DFT results

Task: estimate the PBEsol+SOC result for WC-type NbN (space group P-6m2).
Answer: volume 11 Å³ per atom
Measurements on NbN (P-6m2) find a volume of 10.44 Å³/atom (diffraction).

Q: What does DFT-PBEsol give for tetragonal TiBaO<sub>3</sub> (at 2 GPa)?
A: The lattice constant a is 3.949 Å, the lattice constant c is 3.999 Å, the density is 6.209 g/cm³, the mean distance to the nearest neighbour is 2.090 Å, the shortest distance from Ba to its first shell of neighbours is 2.769 Å and the longest distance from Ba to its first shell of neighbours is 2.852 Å.
Experiment gives TiBaO3 (P4mm) at ambient pressure a density of 6.02 g/cm³ (300 K). Experiment gives TiBaO3 (tetragonal perovskite, P4mm) at ambient pressure a = 3.992, c = 4.038 Å (300 K, high-resolution XRD).

Task: estimate the GFN1-xTB (tight binding) result for SiGe (space group R-3m).
Answer: lowest optical phonon at the zone centre (negative if imaginary) 68.86 cm⁻¹

Q: What does PBEsol+D3 give for CaIrO3-type Ga2O3 (space group Cmcm) (remark: doubtful: it includes the strain energy of another functional's geometry)?
A: The energy relative to the C2/m structure is 169.3 meV/atom.